First-principles data

[r2SCAN] tetragonal Ti2InSb3 in #115: product of resistivity and electron mean free path along the least favourable axis = 83.2 ×10⁻¹⁶ Ω m²
[HSE06] rhombohedral CdZn4Se5 in #160: calculated E_g = 1.91 eV; vs lab value: Cd0.2Zn0.8Se (alloy, zincblende, F-43m): band gap = 2.37 eV (film, 300 K, spectroscopic ellipsometry)